Calculated properties

Li1 Nb1 O2 (P3m1), pressurized to 2 GPa; PBE+D3(BJ); atomic volume 9.6 Å³ per atom; vs experimental value: Li1 Nb1 O2 (P63/mmc) at ambient pressure: volume = 9.66 Å³/atom (diffraction)
ordered GaP0.5As0.5 (P-4m2), at the lattice parameters of In2PAs; GFN1-xTB (tight binding); bulk modulus B0 28 GPa
Ba2LaCu3O7 (Pmmm), +2% biaxial strain in the (001) plane; PET-MAD-S 1.6 (machine-learned potential); atomic volume 14.1 Å³ per atom
Al2 Ru3 Y1 (P6/mmm); revPBE; D(E) averaged from about 0.2 eV below to about 0.2 eV above EF 1.182 states/eV per atom
1T-SnSe2 (P-3m1), at 2 GPa; PET-OMat-S+D3(BJ) (machine-learned potential); lowest ω_opt(Γ) (< 0 if imaginary) 138.8 cm^-1
Dy3Fe6Si2 (Im-3m); PBE; atomic volume 15.5 Å³ per atom
Au1 Cl4 Tl1 (C2/m); RPBE (remark: doubtful: it includes the strain energy of another functional's geometry); formation energy -0.36 eV atom⁻¹
Ba1 Ca1 O6 Ti2 (Imm2); MS2; calculated direct band gap 2.845 eV